Simulation summary

Ni5AlSe2 (I4/mmm), +2.25% biaxial strain in the (001) plane by HSE06+D3(BJ) -> electronic density of states near the Fermi level (within about 0.2 eV) 0.286 states/eV per atom
zinc-blende Si0.5Sn0.5, -0.75% biaxial strain in the (111) plane by DFT-r2SCAN (remark: doubtful) -> electron effective mass m* 0.14 m_e
LaCuO3 (Pm-3m) by DFT-PBEsol -> cell volume per atom 11.2 A^3/atom [experiment: LaCuO3 (P4/mmm): volume = 11.59 Å³/atom (diffraction)]
Ag2Cu4Pd3Sn3 (P3m1) by PET-OMat-S (machine-learned potential) -> heat of formation -0.16 eV/atom
C8H10N2 (P21/c), at 8 GPa by HISS -> calculated Eg^dir 7.452 eV, directional harmonic mean hole mass ⟨1/mh*⟩⁻¹ 1.116 m_e
SnMo3Se2Te6 (P3m1) by rev-vdW-DF2 -> heat of formation -0.23 eV/atom
YZrGe (P4/nmm) by DFT-PBEsol -> heat of formation -0.78 eV/atom
HfAuAg4 (F-43m) by SG4 -> cell volume per atom 17.5 A^3/atom
PdCu (R-3m), at 3 GPa by DFT-r2SCAN -> reflectance R at λ = 589 nm 65.65 %, RI at 589 nm 2.133, imaginary part of the refractive index at 589 nm 3.876, RI at 193 nm 1.095, imaginary part of the refractive index at 193 nm 1.649
Mg2Hg2ZnSe5 (R3m) by DFT-HSE06 -> calculated density 5.608 g cm⁻³, average nearest-neighbor distance 2.574 Å, a-axis lattice constant 4.241 Å, unit cell dimension c 51.89 Å, average distance from the Se site to its 4 nearest neighbors 2.598 Å
NiCu4 (P42/m) by DFT-HSE06 -> calculated electronic band gap 0.00 eV [experiment: Cu0.8Ni0.2 (alloy): band gap = 0 eV (metallic, no gap)]
Pd2Co3Pt2Ni (I-4m2) by PET-OMat-S (machine-learned potential) -> polycrystalline shear modulus in the Voigt-Reuss-Hill approximation 87.91 GPa, Hill-averaged Young's modulus 223.3 GPa, elastic tensor component C11 243.7 GPa, elastic tensor component C12 128.8 GPa, elastic tensor component C13 120.7 GPa, elastic tensor component C33 230.1 GPa
Cs3SO4H (P-43m) by DFT-PBEsol -> electron effective mass m* 0.52 m_e
ordered LaAs0.5Sb0.5 (Imma) by DFT-HSE06 (remark: doubtful: it includes the strain energy of another functional's geometry) -> heat of formation -1.64 eV/atom
Cs2LiYI6 (Fm-3m), -1% uniaxial strain along [110] by MS-PBEl (remark: doubtful) -> electron effective mass m* 1.24 m_e
La4AgAuSi4 (Cm) by PET-OMAD-S (machine-learned potential) -> heat of formation -0.77 eV/atom